Calculations on the (10-10) facet of indium nitride (slab thickness = 9.3 Å) with GGA-PBEsol yield an electron affinity of 4.77 eV. Experimentally, InN (P63mc) has an electron affinity of 5.8 eV (approximate value).

With HSE, we obtain for a sheet of SnBiSbTe4 (space group R3m) (1 layer) (remark: doubtful) an electron affinity of 4.30 eV.

With r²SCAN, we obtain for the (1 1 0) facet of galena (lead sulfide) (slab thickness = 12.5 Å) an electron affinity of 3.31 eV. Experimentally, PbS (Fm-3m) has an electron affinity of 4.6 eV (300 K).

Calculations on a two-dimensional (2D) nanosheet of ZrSnS4 (space group P2/m, no. 10) (1-layer slab) with LDA yield an electron affinity of 6.65 eV.

Calculations on the (110) surface of Si2N2O (space group Cmc21) (14.2 Å film) with GGA-PBE yield an electron affinity of 3.04 eV.

With PBE0@PBE, we obtain for the (11-20) facet of NaSnP (space group P63mc, no. 186) (slab thickness = 3.9 Å) an electron affinity of 2.46 eV.

With HSE, we obtain for a two-dimensional (2D) nanosheet of Sn2GeS2Se4 (remark: doubtful) an electron affinity of 5.03 eV.

Calculations on a two-dimensional (2D) nanosheet of 3R-molybdenum ditelluride (1-layer slab) with LDA yield an electron affinity of 3.94 eV. In experiments on MoTe2 (P63/mmc), the electron affinity is 4.14 eV (film, 5.6 nm, UPS valence edge combined with the Tauc gap).

With HSE06@PBE, we obtain for the (11-20) facet of CdZnSe2 (space group P3m1, no. 156) (slab thickness = 8.3 Å) an electron affinity of 3.78 eV.

With GGA-PBE, we obtain for the (001) surface of MgF2 (space group Pa-3) (9.9 Å film) an electron affinity of 2.46 eV.

With r²SCAN, we obtain for the (1 0 0) facet of Cd2HgSSe2 (space group Imm2, no. 44) (slab thickness = 8.5 Å) an electron affinity of 4.45 eV.

With LDA, we obtain for the (110) surface of MgSnS2 (space group P4/mmm) (5.6 Å film) an electron affinity of 3.53 eV.

Calculations on the (1 0 0) facet of CdHgS2 (space group Pmn21, no. 31) (slab thickness = 6.3 Å) with HSE06@PBE yield an electron affinity of 4.06 eV.

With GGA-PBEsol, we obtain for the (0 0 1) facet of Ge2Si (space group C2/c, no. 15) (12.9 Å layer with hydrogen surface passivation) an electron affinity of 3.72 eV.

Calculations on the (0 1 0) facet of GeSi2N4 (space group P21/m, no. 11) (slab thickness = 7.4 Å) with GGA-PBEsol yield an electron affinity of 4.89 eV.

Calculations on the (11-20) facet of hexagonal-diamond germanium (space group P63/mmc, no. 194) (4.0 Å layer with hydrogen surface passivation) with HSE yield an electron affinity of 2.37 eV.

With HSE06@PBE, we obtain for the (11-20) facet of Ga2PAs (space group P3m1, no. 156) (slab thickness = 9.8 Å) an electron affinity of 3.63 eV.

Calculations on the (0 1 0) facet of MgSc2GeO6 (space group P21/c, no. 14) (slab thickness = 5.3 Å) with r²SCAN yield an electron affinity of 2.65 eV.

Calculations on the (0 1 0) facet of tantalum pentoxide (space group Cmmm, no. 65) (slab thickness = 6.6 Å) with revPBE yield an electron affinity of 3.41 eV. As measured, Ta2O5 (phase not stated) has an electron affinity of 3.3 eV.

Calculations on the (11-20) facet of Sr2F3Cl (space group R3m, no. 160) (slab thickness = 6.3 Å) with GGA-PBE yield an electron affinity of 1.40 eV.

With GGA-PBE, we obtain for the (0 1 0) facet of Cd3Zn2S2Se3 (space group Cm, no. 8) (slab thickness = 8.3 Å) an electron affinity of 4.21 eV.

With GGA-PBE, we obtain for the (001) surface of KNa2AuO2 (space group Pnnm) (5.9 Å film) an electron affinity of 2.25 eV.

With LDA, we obtain for a sheet of MoSSe (space group Cm) (2 layers) (remark: doubtful) an electron affinity of 4.04 eV.

With GGA-PBE, we obtain for a (0001) slab of magnesium metastannate (approximately 10 Å thick) an electron affinity of 3.22 eV.